Simulation summary

r2SCAN+U run on FePtSbO6 [P-31c] (remark: without scattering by spins) finished: lattice thermal conductivity along the a axis at 300 K from the Boltzmann transport equation with r2SCAN+U = 15.41 W/(m K), b-axis κ_L at 300 K from the phonon BTE with r2SCAN+U = 15.41 W/(m K), κ_ph ∥ c (300 K, BTE, r2SCAN with Hubbard U) = 10.10 W/(m K), largest principal value of the r2SCAN+U BTE lattice thermal conductivity tensor at 300 K = 15.41 W/(m K), r2SCAN+U BTE mean phonon thermal conductivity at 300 K neglecting phonon-isotope scattering = 13.74 W/(m K)
r2SCAN+rVV10 run on defect chalcopyrite HgIn2Te4 finished: volume per atom = 35.1 A^3/atom; vs experiment: volume 33.81 Å³/atom (diffraction)
DFT (r2SCAN) run on La2SnTe (lanthanum tin telluride) [R-3m] finished: density = 6.11 g/cm³, energy above the convex hull of competing phases = 12 meV per atom, cohesive energy E_c = 4.76 eV atom⁻¹, electronic density of states at the Fermi level N(E_F) = 0.15 per eV per atom
r2SCAN+rVV10 run on Be1 Cd1 Ge2 P4 [I-4] finished: largest eigenvalue of κ_lat (r2SCAN, phonon BTE, T = 300 K) = 21.68 W/(m K), relative increase in κ_ph at T = 300 K with all elements monoisotopic (r²SCAN including dispersion forces) = 8.44 %